| Crystal | Symmetry | Theory | Remark | Result | expt. |
|---|---|---|---|---|---|
| SrZn2Cu3 | P6/mmm | PET-OMAD-S (machine-learned potential) | - | elastic modulus C$_{44}$ 38.20 GPa; max. Γ phonon freq. (computed cell) 233.3 cm-1; mixing enthalpy with respect to P6/mmm SrCu$_{5}$ and P6/mmm SrZn$_{5}$ -21.47 meV/atom; ν$_{H}$ 0.312; longitudinal acoustic velocity (polycrystalline average) 4.210 km/s; transverse elastic wave velocity in the polycrystal 2.201 km/s | - |
| Al3In | I4/mmm | PET-MAD-S 1.6 (machine-learned potential) | - | elastic modulus C$_{44}$ 18.58 GPa; alloy formation energy referenced to the I4/mmm phases of indium and aluminum 142.1 meV/atom; ν$_{H}$ 0.417; longitudinal acoustic velocity (polycrystalline average) 4.596 km/s; transverse elastic wave velocity in the polycrystal 1.737 km/s; Debye temperature from elastic constants 222.9 K | - |
| InScYN$_{3}$ | I4mm, no. 107 | SevenNet-0 (machine-learned potential) | - | elastic modulus C$_{44}$ 87.35 GPa; ν$_{H}$ 0.272; longitudinal acoustic velocity (polycrystalline average) 6.796 km/s; transverse elastic wave velocity in the polycrystal 3.805 km/s; Debye temperature from elastic constants 532.9 K | - |
| 3R-molybdenum disulfide | R3m, no. 160 | GFN1-xTB (tight binding) | doubtful: it relaxed to a cell whose proportions differ from the given one's by over 8% | elastic modulus C$_{44}$ 9.08 GPa | C44 16.9 GPa (3-layer polytype, Raman interlayer shear modes) |
| Ti3Ta3Ru4Cu2 | P-3m1 | PET-OMAD-S (machine-learned potential) | - | elastic modulus C$_{44}$ 28.64 GPa; ν$_{H}$ 0.403; longitudinal acoustic velocity (polycrystalline average) 4.770 km/s; transverse elastic wave velocity in the polycrystal 1.925 km/s; Debye temperature from elastic constants 265.1 K | - |
| B$_{4}$N$_{3}$P | P3m1, no. 156 | PET-MAD-S 1.6 (machine-learned potential) | - | elastic modulus C$_{44}$ 237.6 GPa; ν$_{H}$ 0.164; hardness (Vickers, empirical estimate) 36.62 GPa; longitudinal acoustic velocity (polycrystalline average) 13.36 km/s; transverse elastic wave velocity in the polycrystal 8.468 km/s; Debye temperature from elastic constants 1440 K | - |
| ZnSiN$_{2}$ (zinc silicon nitride) | R3m, no. 160 | PET-MAD-S 1.6+D3(BJ) (machine-learned potential) | - | elastic modulus C$_{44}$ 83.60 GPa | - |
| YbMg$_{2}$SbBi | P3m1, no. 156 | SevenNet-0 (machine-learned potential) | - | elastic modulus C$_{44}$ 15.88 GPa; ν$_{H}$ 0.312 | - |
| Ti$_{2}$HfN$_{3}$ | P$\bar{3}$m1, no. 164 | MACE-MPA-0 (machine-learned potential) | - | elastic modulus C$_{44}$ 165.8 GPa; ν$_{H}$ 0.254; longitudinal acoustic velocity (polycrystalline average) 7.325 km/s; transverse elastic wave velocity in the polycrystal 4.206 km/s; Debye temperature from elastic constants 638.8 K | - |
| NbTaLiNaS$_{6}$ | R3, no. 146 | PET-OMat-S (machine-learned potential) | - | elastic modulus C$_{44}$ 10.12 GPa; max. Γ phonon freq. (computed cell) 398.5 cm-1; mixing enthalpy with respect to R3 Li$_{2}$TaNbS$_{6}$ and R3 Na$_{2}$TaNbS$_{6}$ 8.065 meV/atom; ν$_{H}$ 0.316; longitudinal acoustic velocity (polycrystalline average) 3.855 km/s; transverse elastic wave velocity in the polycrystal 1.999 km/s | - |
| TiNi$_{8}$GeSi$_{6}$ | R3, no. 146 | SevenNet-0 (machine-learned potential) | - | elastic modulus C$_{44}$ 21.29 GPa; max. Γ phonon freq. (computed cell) 391.1 cm-1; mixing enthalpy with respect to R3 Ni$_{4}$GeSi$_{3}$ and R3 Ni$_{4}$TiSi$_{3}$ -12.93 meV/atom; ν$_{H}$ 0.433; longitudinal acoustic velocity (polycrystalline average) 5.538 km/s; transverse elastic wave velocity in the polycrystal 1.904 km/s | - |
| In$_{6}$Sb$_{3}$PAs$_{2}$ | P3m1, no. 156 | PET-OMAD-S+D3(BJ) (machine-learned potential) | - | elastic modulus C$_{44}$ 19.05 GPa; max. Γ phonon freq. (computed cell) 310.4 cm-1 | - |
| Al$_{4}$C$_{2}$Si | R$\bar{3}$m, no. 166 | PET-OMAD-S (machine-learned potential) | - | elastic modulus C$_{44}$ 71.52 GPa | - |
| Hf2RuNi | Fm-3m | GGA-PBE | - | elastic modulus C$_{44}$ 66.87 GPa; ν$_{H}$ 0.366; longitudinal acoustic velocity (polycrystalline average) 4.326 km/s; transverse elastic wave velocity in the polycrystal 1.987 km/s; Debye temperature from elastic constants 260.5 K; elastic modulus C$_{13}$ 147.3 GPa | - |
| ZnCdMg$_{2}$O$_{4}$ | P3m1, no. 156 | MACE-MPA-0 (machine-learned potential) | - | elastic modulus C$_{44}$ 28.87 GPa; ν$_{H}$ 0.351; longitudinal acoustic velocity (polycrystalline average) 5.739 km/s; transverse elastic wave velocity in the polycrystal 2.746 km/s; Debye temperature from elastic constants 387.8 K | - |
| AuSbTe2 | R3m | MACE-MPA-0 (machine-learned potential) | - | elastic modulus C$_{44}$ 11.36 GPa; ν$_{H}$ 0.271; longitudinal acoustic velocity (polycrystalline average) 2.204 km/s; transverse elastic wave velocity in the polycrystal 1.234 km/s; Debye temperature from elastic constants 133.1 K | - |
| ScBi<sub>2</sub>AlO<sub>6</sub> | R3 | LDA | - | elastic modulus C$_{44}$ 67.47 GPa; ν$_{H}$ 0.288; longitudinal acoustic velocity (polycrystalline average) 5.300 km/s; transverse elastic wave velocity in the polycrystal 2.894 km/s; Debye temperature from elastic constants 420.9 K | - |
| MgMnMo2N4 | P-3m1 | SevenNet-0 (machine-learned potential) | - | elastic modulus C$_{44}$ 57.18 GPa; ν$_{H}$ 0.363 | - |
| RuWN | P4/nmm, no. 129 | PET-OMat-S (machine-learned potential) | - | elastic modulus C$_{44}$ 78.65 GPa; ν$_{H}$ 0.312; longitudinal acoustic velocity (polycrystalline average) 5.996 km/s; transverse elastic wave velocity in the polycrystal 3.132 km/s; Debye temperature from elastic constants 460.2 K | - |
| LaSiGeTaO$_{8}$ | I$\bar{4}$m2, no. 119 | SevenNet-l3i5 (machine-learned potential) | - | elastic modulus C$_{44}$ 6.68 GPa; max. Γ phonon freq. (computed cell) 850.6 cm-1; mixing enthalpy with respect to I$\bar{4}$m2 LaSi$_{2}$TaO$_{8}$ and I$\bar{4}$m2 LaGe$_{2}$TaO$_{8}$ 10.67 meV/atom; ν$_{H}$ 0.405 | - |
| Ag$_{3}$As (silver arsenide) | P6$_{3}$cm, no. 185 | PET-OMat-S (machine-learned potential) | - | elastic modulus C$_{44}$ 9.14 GPa | - |
| ZnMgSi$_{2}$O$_{6}$ | R3, no. 146 | MACE-MPA-0 (machine-learned potential) | - | elastic modulus C$_{44}$ 55.94 GPa; max. Γ phonon freq. (computed cell) 749.5 cm-1; ν$_{H}$ 0.285; longitudinal acoustic velocity (polycrystalline average) 8.253 km/s; transverse elastic wave velocity in the polycrystal 4.524 km/s; Debye temperature from elastic constants 717.1 K | - |
| Sn2GeSeTe2 | P3m1 | MACE-MPA-0 (machine-learned potential) | - | elastic modulus C$_{44}$ 13.46 GPa; ν$_{H}$ 0.291; longitudinal acoustic velocity (polycrystalline average) 2.649 km/s; transverse elastic wave velocity in the polycrystal 1.438 km/s; Debye temperature from elastic constants 153.5 K | - |
| PbCdSe2 | R-3m | PET-OMAD-S (machine-learned potential) | - | elastic modulus C$_{44}$ 29.05 GPa; ν$_{H}$ 0.315; longitudinal acoustic velocity (polycrystalline average) 3.366 km/s; transverse elastic wave velocity in the polycrystal 1.748 km/s; Debye temperature from elastic constants 198.7 K | - |
| TaSiC2 | P63mc | PET-OMat-S (machine-learned potential) | - | elastic modulus C$_{44}$ 56.92 GPa | - |
| AlInS$_{3}$ | R$\bar{3}$, no. 148 | SevenNet-0 (machine-learned potential) | - | elastic modulus C$_{44}$ 9.96 GPa; ν$_{H}$ 0.393; longitudinal acoustic velocity (polycrystalline average) 4.876 km/s; transverse elastic wave velocity in the polycrystal 2.045 km/s; Debye temperature from elastic constants 253.3 K | - |
| Al$_{2}$In$_{3}$P$_{3}$As$_{2}$ | R3m, no. 160 | PET-MAD-S 1.6 (machine-learned potential) | - | elastic modulus C$_{44}$ 29.17 GPa | - |
| Ni (nickel) | - | GGA-PBE | - | elastic modulus C$_{44}$ 127.4 GPa; largest local spin magnetic moment μ$_{spin}$ 0.648 μB; ν$_{H}$ 0.293; longitudinal acoustic velocity (polycrystalline average) 5.991 km/s; transverse elastic wave velocity in the polycrystal 3.239 km/s; Debye temperature from elastic constants 485.7 K | C44 124 GPa (single crystal, resonant frequency in saturating field), ordered moment 0.62 μB (for Ni, neutron scattering), Poisson's ratio 0.31 (polycrystal, 295 K), longitudinal speed of sound 5.63 km/s (293 K, isotropic solid), transverse speed of sound 3078 m/s (293 K, unmagnetised, hard), Debye temperature 375 K (coarse-grained) |
| Al$_{5}$CuAg$_{4}$ | P$\bar{6}$m2, no. 187 | PET-OMat-S (machine-learned potential) | - | elastic modulus C$_{44}$ 33.39 GPa | - |
| Sn$_{2}$Ge$_{3}$Si$_{3}$ | P3m1, no. 156 | GFN1-xTB (tight binding) | - | elastic modulus C$_{44}$ 23.24 GPa; ν$_{H}$ 0.319; hardness (Vickers, empirical estimate) 4.278 GPa | - |
| bcc Fe | Im-3m | GGA-PBEsol | - | elastic modulus C$_{44}$ 127.1 GPa; largest local spin magnetic moment μ$_{spin}$ 2.090 μB; ν$_{H}$ 0.299; longitudinal acoustic velocity (polycrystalline average) 6.516 km/s; transverse elastic wave velocity in the polycrystal 3.489 km/s; Debye temperature from elastic constants 524.5 K | C44 116 GPa (α, 298 K), ordered moment 2.18 μB (for Fe, net of 3d and 4s parts, neutron diffraction), Poisson's ratio 0.293 (bcc), longitudinal speed of sound 5950 m/s, or 5.95 km/s (polycrystal, electrolytic), transverse speed of sound 3.22 km/s (soft iron), Debye temperature 467 K (α, bulk) |
| ScAlSe3 | P3m1, trigonal | MACE-MPA-0+D3(BJ) (machine-learned potential) | - | elastic modulus C$_{44}$ 15.49 GPa; ν$_{H}$ 0.263 | - |